DFT results

formula; symmetry; system; theory; remark; calculated band-gap energy [eV]; lab value
8H hexagonal perovskite LiBa4Ta3O12; -; -; PBE0; -; 5.5; -
gamma-CuI; F-43m; on the r2SCAN+rVV10 structure; PBE0; -; 3.4; band gap 2.9 eV (298 K, direct)
NdPO4; P21/c; -; BEEF-vdW; 4f levels left out; 5.7; -
defect chalcopyrite ZnGa2S4; I-4; on the r2SCAN structure; QSGW with the vertex; -; 4.1; -
CaIrO3; Cmcm; -; RPBE; -; 0.0; band gap 0.34 eV (post-perovskite, resistivity)
hauerite (MnS2); -; -; HSE; -; 2.3; band gap 2.0 eV (approximate value quoted from Zhou et al.)
Sr3Cr2O8; R-3m; -; HSE06+D3; -; 2.3; -
TiBr2; P-3m1; -; HSE; -; 2.6; -
rock-salt BaTe; Fm-3m; -; HSE06, corrected for spin-orbit coupling; -; 2.0; -
filled skutterudite CeFe4P12; Im-3; -; HSE06+D3; -; 0.0; band gap 0.1 eV (filled skutterudite, NMR)
hexagonal Na3Sb; P63/mmc; -; HSE06+D3; -; 1.3; band gap 1.1 eV (hexagonal, n-type photocathode)
CdSc2S4; Fd-3m; -; vdW-DF3-opt2; -; 0.9; band gap 2.3 eV (spinel)
La2O2Te; I4/mmm; on the r2SCAN structure; r²SCANh; -; 3.0; -
Ta2NiS5; Cmcm; -; HSE; -; 0.6; band gap 0.27 eV (orthorhombic layered Cmcm, single crystal, infrared spectroscopy)
brown phase BaNd2CuO5; -; -; HSE06+D3; 4f levels left out; 3.6; -
Mg3Al2Si3O12; Ia-3d; on the r2SCAN structure; PBE0; -; 7.8; band gap 8.7 eV (pyrope, 300 K, normal-incidence specular reflectance)
Rb2CuVS4; Fddd; -; r²SCAN0; -; 3.3; -
GdScS3; Pnma; -; r²SCAN+D3; -; 2.1; band gap 2.1 eV (optical band gap)
pyrophanite (MnTiO3); -; -; PBE0; -; 4.5; -
CsLu7Se11; Cmce; on the r2SCAN+rVV10 structure; HSE; -; 2.2; -
Cs2NaBiCl6; Fm-3m; on the r2SCAN+rVV10 structure; evGW0; -; 6.4; optical gap 3.42 eV (UV-vis absorption)
NdTe2; P4/nmm; on the r2SCAN+rVV10 structure; HISS; 4f levels left out; 0.0; band gap 0.48 eV
KAg11V4O16; Pbca; on the r2SCAN structure; B3LYP; -; 2.5; -
TlBiS2; R-3m; on the r2SCAN+rVV10 structure; G0W0@r²SCAN; -; 1.0; band gap 0.4 eV
Bi12GeO20; I23; on the r2SCAN structure; evGW0; -; 3.9; optical gap 3.0 eV (approximate absorption edge)
SbTeI; C2/m; -; HSEsol; -; 1.1; SbTeI (phase not stated): optical gap 1.28 eV (in the basal plane, light polarised E perpendicular to c)
linnaeite (Co3S4); -; -; PBE+D3; D3 may have made this false; 0.0; -
BaHo2ZnO5; Pnma; -; revPBE; 4f levels left out; 3.1; -
Tl2Cu2SnS4; Ibam; on the r2SCAN structure; r²SCANh; -; 1.0; band gap 1.4 eV (powder)
ZrSe3; P21/m; -; r²SCAN0; -; 2.2; optical gap 1.25 eV (ZrSe3 type)
Ba3Ta2Se9; P21/c; on the r2SCAN+rVV10 structure; G0W0@HSE06; -; 2.4; band gap 1.6 eV (monoclinic Ba3TM2Se9 type, powder, 298 K, UV-vis diffuse reflectance)
Tl2BiP2S7; C2/c; on the r2SCAN+rVV10 structure; HSE; -; 2.8; -